Computed values

PBEsol gives the (100) surface of Fe2CoPdNi2 [C2/m] (7.5 Å film) a density of states within about 0.2 eV of the Fermi level of 1.049 states/eV per atom, a spin polarisation near the Fermi level of -70.31 % and a largest spin moment on one atom of 2.968 μB.
rev-vdW-DF2 predicts that a (11$\bar{2}$0)-oriented surface of RbLiTeCl$_{6}$ [#149] (t$_{film}$ = 9.9 Å) has an ionization energy of 6.52 eV.
PBEsol gives nickel [#225] a computed band gap of 0.00 eV. Experiment gives Ni (Fm-3m) a band gap of 0 eV (a metal, no gap).
r2SCAN gives Bi$_{2}$AlGaO$_{6}$ [#27] a volume of 13.7 Å³/atom.
HSE12s gives the (100) surface of ScFeSi [P4/nmm] (5.8 Å film) a density of states within about 0.2 eV of the Fermi level of 0.551 states/eV per atom.
HSE06+D3(BJ) predicts that a neutral In vacancy (site 1 of 5) in In$_{5}$GaTeSe$_{5}$ [#156] (supercell size: 36 atoms) (remark: doubtful) has a net spin moment of the cell of 0.000 μB and a largest spin moment on one atom of 0.000 μB.
r2SCAN gives a Ta-for-Zr substitution (site 2 of 3) in Zr$_{2}$S$_{3}$ [#163] (substituted fraction x = 1/16) a density of states within about 0.4 eV of the Fermi level of 0.432 states/eV per atom.
LDA predicts that a neutral Al-on-Ge antisite in Y3CuAl3Ge2 [P31m] (27-atom cell, from the pure elements) (remark: doubtful: it includes the strain energy of another functional's geometry) has a defect formation energy of 0.84 eV.